B2 YIr (Pm-3m): calculated and measured properties

Lattice constant a
- lab: 3.4 Å (diffraction)
- calculated, rVV10: 3.459 Å
- calculated, r²SCAN: 3.417 Å
- calculated, GGA-PBE: 3.431 Å
- calculated, HSEsol: 3.38 Å
- calculated, GGA-PBEsol: 3.384 Å
- calculated, BLYP: 3.484 Å
- calculated, vdW-DF2: 3.517 Å
- calculated, revPBE: 3.449 Å
- calculated, BEEF-vdW: 3.443 Å
- calculated, HSE: 3.409 Å
- calculated, optB86b-vdW: 3.406 Å
- calculated, RPBE: 3.457 Å
- calculated, r²SCANh: 3.413 Å
- calculated, DFT-LDA: 3.358 Å

Formation energy
- lab: -132 kJ/mol, or -0.683 eV/atom (formation enthalpy, powder, direct synthesis calorimetry at 1473 K)
- calculated, r²SCAN+D4: -0.861 eV/atom
- calculated, LAK: -0.961 eV/atom
- calculated, GGA-PBEsol: -0.777 eV/atom
- calculated, MACE-MPA-0 (a learned potential that was trained on PBE), at its own relaxed structure and not DFT's: -0.782 eV/atom
- calculated, DFT-LDA: -0.787 eV/atom
- calculated, revPBE: -0.778 eV/atom
- calculated, HSE: -0.894 eV/atom
- calculated, BEEF-vdW: -0.839 eV/atom
- calculated, r²SCAN: -0.863 eV/atom
- calculated, BLYP: -1.001 eV/atom
- calculated, B3LYP: -1.122 eV/atom
- calculated, rVV10: -0.846 eV/atom
- calculated, the RPA on formation and cohesion (on r²SCAN's orbitals): -0.837 eV/atom
- calculated, MS2: -0.681 eV/atom

Volume
- lab: 19.65 Å³/atom (diffraction)
- calculated, optB86b-vdW: 19.76 Å³/atom
- calculated, GGA-PBE: 20.2 Å³/atom
- calculated, revPBE+D3: 19.27 Å³/atom
- calculated, r²SCAN0: 19.81 Å³/atom
- calculated, r²SCAN: 19.95 Å³/atom
- calculated, DFT-LDA: 18.86 Å³/atom
- calculated, RPBE: 20.65 Å³/atom
- calculated, B3LYP: 20.62 Å³/atom
- calculated, GGA-PBEsol: 19.37 Å³/atom
- calculated, PET-OMAD-S (machine-learned potential): 19.36 Å³/atom
- calculated, vdW-DF2: 21.76 Å³/atom
- calculated, HSEsol: 19.3 Å³/atom
- calculated, HSE: 19.82 Å³/atom
- calculated, r²SCANh: 19.89 Å³/atom